First-principles data

r2SCAN predicts that HgPd5S [P4/mmm] has a plasma frequency anisotropy ωp,mid/ωp,max along the principal axes of 0.94, a flat-surface solar absorptance of 39 %, a luminous transmittance in daylight (10 nm film) of 23 %, a localized surface plasmon resonance quality factor −ε1/ε2 at 633 nm of 0.24, a reflectance at 633 nm of 60 % and a reflectance difference between polarizations at 633 nm of 6 points.

Boltzmann transport at a constant relaxation time (r2SCAN's bands fitted to HSE06's, with spin-orbit coupling) predicts that MoW3Hg2Se6S2 [P-3m1] (temperature: 600, bands: hse06, doping: 19) has a S (ne = 10¹⁹ cm⁻³, T = 600 K, constant τ) of -475 μV K⁻¹, an electron conductivity effective mass at 600 K and a carrier concentration of 10¹⁹ cm⁻³ of 0.40 m_e, an n-type complexity factor Nv*K* at 600 K and n = 10¹⁹ cm⁻³ of 11.5, a doping-optimized n-type power factor at 600 K for a 10 fs scattering time of 76.3 μW/(cm K²), a maximum n-type power factor along the best axis at 600 K (τ = 10 fs) of 104.4 μW/(cm K²) and a best-to-worst-axis S²σ ratio at 600 K, at the electron concentration that maximises the best-axis S²σ of 5.1.

r2SCAN predicts that Mo2Co [I4/mcm] has a formation energy from the elements of 0.13 eV atom⁻¹.

r2SCAN+rVV10 predicts that GeAs4 [R-3m] has a bulk modulus B0 of 87 GPa.

r2SCAN predicts that AgBaHSe [P4/nmm] has a calculated VBM–CBM gap of 1.87 eV.

r2SCAN gives the (110) surface plane of Al4ZnMgS8 [F-43m] a surface energy γ of 0.77 J m-2.

r2SCAN predicts that the (111) surface plane of ZnNa2F4 [Pbam] has an E_vac − E_VBM of 6.94 eV.

r2SCANh, of the electrons alone, at long wavelengths gives dolomite-type barium titanium borate a n_max − n_min of 0.200 and a refraction index of 1.904.

r2SCAN predicts that the (001) surface of ScSbTe3 [Fddd] has a surface energy γ of 0.17 J m-2.

r2SCAN gives Hg2AgPd5 [I4/mmm] a density ρ of 13.17 g/cm3, an energy relative to competing phases of 18 meV atom⁻¹, an atomisation energy per atom of 3.20 eV atom⁻¹ and a density of states at the Fermi level of 0.57 per eV per atom.

r2SCAN predicts that Sn4Ge25 [I-4] has a cell volume per atom of 24.2 A^3/atom.

r2SCAN+rVV10 gives BeScSi [P6_3/mmc] a cell volume per atom of 15.0 A^3/atom.

r2SCAN predicts that the (10-12) surface plane of NiLa2P2 [P6_3/mmc] (spin-unpolarized) has a surface energy γ of 1.08 J m-2.

r2SCAN predicts that Cr3Al2Ge4 [Pmmn] has a formation energy from the elements of -0.03 eV atom⁻¹.

r2SCAN gives CoFe3Ta2 [P6_3/mmc] an average interband ε2 from 800 to 2500 nm of 48.4, a spectrally averaged (700–1350 nm) volume-normalised absorption of a small nanosphere in water of 4.0 μm² per μm³ and a spectrally averaged (400–700 nm) volume-normalised absorption of a small nanosphere in water of 11.2 μm² per μm³.

r2SCAN+rVV10 predicts that V2PdBaRb2O8 [P-1] has a density ρ of 4.74 g/cm3, an energy relative to competing phases of 34 meV atom⁻¹ and an atomisation energy per atom of 5.34 eV atom⁻¹.

HSE06 gives scandium oxybromide [Pmmn] a calculated minimum direct energy gap of 4.89 eV and a calculated band gap with SOC of 4.79 eV.

r2SCAN predicts that monoclinic WO3 [P21/c] has an ion-clamped dielectric constant of 5.32, a lowest optical phonon frequency at Γ of 36 cm⁻¹, a highest zone-centre vibrational frequency including the LO shift of 1075 cm⁻¹, a maximum principal value of the tungsten Born effective charge tensor of 10.29 e and a maximum principal refractive index n_max of 2.48. Experimentally, it has an electronic permittivity of 5 (300 K).

r2SCAN+rVV10 predicts that SnHg2Se4 [I-4] has a cell volume per atom of 28.2 A^3/atom. When it is measured, the volume is 27.55 Å³/atom (diffraction).

HSE06 gives chalcopyrite CdGeP2 [I-42d] a magnetization M of 0.00 μ_B/atom.

r2SCAN gives Sc4Ti3O12 [P-1] an a-axis lattice thermal conductivity at 300 K (r2SCAN, phonon BTE) of 3.39 W/m·K, a κ_lat,b (300 K, BTE, r2SCAN) of 3.15 W/m·K, a lattice contribution to the c-axis thermal conductivity at 300 K from Boltzmann transport theory at the r2SCAN level of 2.99 W/m·K, a phonon MFP at 50% of cumulative κL at 300 K from the Boltzmann transport equation with r2SCAN of 22.4 nm, an isotropic average of the lattice thermal conductivity tensor at 300 K without isotopic disorder (phonon Boltzmann equation, r2SCAN meta-GGA) of 3.26 W/m·K and a r2SCAN BTE 4ph share of heat-carrying phonon scattering at T = 300 K of 10.3 %.

r2SCAN predicts that ZnSb2 [I41/amd] has an elastic shear modulus of 26 GPa and a Young modulus of 65 GPa.

HSE06 gives BiSr4AsO [I4mm] a calculated VBM–CBM gap of 1.66 eV.

PBEsol predicts that Pt3AuInBi2Te [P3m1] has an elastic shear modulus of 27 GPa and a Young modulus of 74 GPa.